According to DD-RSH-CAM with spin-orbit coupling, Ca2CdAs2 (space group Cmc21, #36) has a calculated VBM–CBM gap of 1.6 eV. As measured, Ca2CdAs2 (Cmc21) has a band gap of 1.0 eV (UV/vis absorption).
According to DFT-HSE06, Cs6InAs3 (space group P21/m) has a calculated VBM–CBM gap of 1.2 eV.
According to an optimally tuned hybrid with spin-orbit coupling, Ti3Sn2O10 (space group Cmm2, #35) has a calculated VBM–CBM gap of 3.7 eV.
According to DFT-HSE06, C3H4O2N2 (space group C2/c) has a calculated VBM–CBM gap of 5.6 eV.
According to DFT-HSE06, CdInSbTe (space group Pmm2) has a calculated VBM–CBM gap of 0.6 eV.
According to DFT-r2SCAN, scheelite-type potassium perruthenate has a calculated VBM–CBM gap of 0.2 eV.
At the DFT-HSE06 level, Pb15Zr16ReO48 (space group Cm) shows a calculated VBM–CBM gap of 1.8 eV.
At the DFT-HSE06 level, Mo3N2 (space group R-3m) shows a calculated VBM–CBM gap of 0.0 eV.
At the G0W0 with spin-orbit coupling level, Tl2HfO3 (space group P21/m, #11) shows a calculated VBM–CBM gap of 2.4 eV.
At the DFT-HSE06 level, manganese phosphorus triselenide (space group C2/m, #12) shows a calculated VBM–CBM gap of 2.3 eV. Measurements on MnPSe3 (R-3) find an optical gap of 2.5 eV.
According to DFT-HSE06, MgCdZn2S4 (space group I-42m) has a calculated VBM–CBM gap of 3.3 eV.
At the DFT-HSE06 level, BaSr11Lu24O48 (space group Imm2, #44) shows a calculated VBM–CBM gap of 4.7 eV.